24R-SiC (R3m), Li substituting for Si (site 4 of 8), 3.12% Li
functional: hybrid DFT (HSE06)
remark: doubtful: the moment doesn't fit the electron count, so bands are partly filled on this k-mesh
theoretical largest eigenvalue gap in the neighborhood of the Fermi level: 0.674 eV
theoretical E_LUMO − E_HOMO: 0.000 eV
total spin moment ms of the cell: 1.5 μ_B
largest on-site spin moment: 0.337 μ_B
lab value: undoped SiC (24R, R3m): band gap = 2.73 eV (8 K, exciton energy gap)

Zr2Ni2In (#65), (110) surface, 11.3 Å film
functional: DFT (PBEsol)
specific surface energy: 2.1 J/m²

Ag2CuAl2 (#166), Al(Ag)^0 defect, 35-atom cell
functional: DFT (r2SCAN)
mean outward relaxation of the nearest neighbours around the defect: -0.021 Å
maximum host-atom displacement Δr_max: 0.027 Å

NbV2Ga2 (#12), Vac(Ga)^0 defect, 30-atom cell, from the pure elements
functional: hybrid DFT (HSE06)
remark: doubtful: it includes the strain energy of another functional's geometry
formation energy: 3.3 eV

β-MoSi2 (#180)
functional: DFT (PBEsol)
theoretical E_LUMO − E_HOMO: 0.039 eV

SrLa3Au4 (#123)
functional: hybrid DFT (HSE06)
density of states within about 0.4 eV of the Fermi energy: 0.622 states/eV per atom

Zr2TiSnO8 (#21)
functional: DFT (PBEsol)
heat of formation: -3.0 eV atom⁻¹

Sn4Si3C (#8)
functional: WC
density of states within about 0.4 eV of the Fermi energy: 0.136 states/eV per atom

BaHgSe2 (Pmc21), Cl substituting for Se (site 4 of 4), 1 in 16
functional: hybrid DFT (HSE06)
theoretical largest eigenvalue gap in the neighborhood of the Fermi level: 0.492 eV
theoretical E_LUMO − E_HOMO: 0.000 eV
lab value: undoped BaHgSe2 (Pmc21): band gap = 1.56 eV (optical diffuse reflectance spectroscopy)

LuIrSn (#189), (10-10) surface, 19.3 Å film
functional: optB88-vdW
remark: doubtful
density of states within about 0.2 eV of the Fermi energy: 0.639 states/eV per atom

Ca2PdH4 (#139), (100) surface, 7.0 Å film
functional: DFT (r2SCAN)
VBM depth below vacuum: 3.3 eV

RuRh2CoAl4 (#12)
functional: DFT-LDA
density of states within about 0.4 eV of the Fermi energy: 0.226 states/eV per atom